Simulation summary

compound; symmetry; system; method; remark; calculated band gap [eV]; experiment
skutterudite IrSb3; -; -; B3LYP; -; 0.7; -
Cr2K3P3S12; P21/c, monoclinic; -; PBEsol; -; 1.5; -
rocksalt NaF; -; single point on the r2SCAN geometry; G0W0@PBE; -; 11.4; band gap = 11.6 eV (NaCl structure)
fluorite-type SrF2; -; single point on the r2SCAN geometry; QSGW with the vertex; -; 12.3; -
gillespite (FeBaSi4O10); -; -; HSE06; -; 4.4; -
Ba5Ta4O15; P-3m1; on the r2SCAN structure; G0W0@r2SCAN, plus r2SCAN's shift by spin-orbit coupling; -; 5.0; band gap = 3.9 eV (layered perovskite type, powder)
paraelectric SbSI; Pnma; on the r2SCAN+rVV10 structure; G0W0@PBE; -; 2.3; band gap = 1.9 eV (powder, room-temperature diffuse reflectance)
Ta2Ba3Se9; P21/c, monoclinic; -; PBE; -; 1.3; band gap = 1.6 eV (monoclinic Ba3TM2Se9 type, powder, 298 K, UV-vis diffuse reflectance)
rhombohedral BiI3; R-3, rhombohedral; geometry optimized at the r²SCAN+rVV10 level; B3LYP; it relaxed far from the starting structure; 3.5; band gap = 1.73 eV (trigonal layered, bulk)
CuLaOSe; P4/nmm, tetragonal; -; PBEsol; -; 1.4; band gap = 2.8 eV (direct)
In2Na2GeS6; Cc, monoclinic; geometry optimized at the r²SCAN+rVV10 level; HISS; -; 3.9; band gap = 3.17 eV (powder, 298 K, UV-vis diffuse reflectance)
La2O6S; C2/c, monoclinic; -; r2SCAN+D3; -; 5.3; band gap = 5.3 eV (monoclinic)
Cu3SbSe3; Pnma; -; PBEsol; -; 0.4; optical gap = 0.95 eV (roughly, from a Tauc plot for an indirect gap, at room temperature, by optical absorption, on a powder)
LaPO4; P21/c, monoclinic; single point on the r2SCAN geometry; PBE0; -; 8.3; optical gap = 8.0 eV (host exciton creation energy near 10 K)
Zn2MoO7Se; P21, monoclinic; -; r2SCAN; -; 4.1; -
β-RuP4; -; single point on the r2SCAN geometry; r2SCAN+DMFT at 600 K with a fixed double counting, paramagnetic; -; 1.6; band gap = 0.64 eV (h, triclinic, powder, 400 to 550 K, thermal gap, twice the resistivity activation energy, resistivity vs temperature)
SrAl2O4; P21; -; RPBE; -; 4.2; band gap = 6.5 eV
YAG (Al5Y3O12); -; single point on the r2SCAN geometry; HSE06; -; 6.3; band gap = 8.0 eV
VKO3; Pbcm, orthorhombic; -; PBE+U; -; 3.1; band gap = 3.1 eV (powder, 295 K, diffuse reflectance)
Hg3Tl2Te4; C2/c, monoclinic; geometry optimized at the r²SCAN+rVV10 level; B3LYP; it relaxed far from the starting structure; 1.6; optical gap = 0.9 eV (at an unstated temperature)
antifluorite K2Se; Fm-3m; on the r2SCAN+rVV10 structure; r2SCAN0; -; 3.9; -
Hg3Cs2I8; Cm, monoclinic; geometry optimized at the r²SCAN+rVV10 level; r2SCANh; -; 2.6; -
Bi2CdS4; C2/m; -; AM05; -; 1.4; -
NaSb; P21/c; on the r2SCAN+rVV10 structure; DD-RSH-CAM with spin-orbit coupling; -; 1.0; band gap = 0.82 eV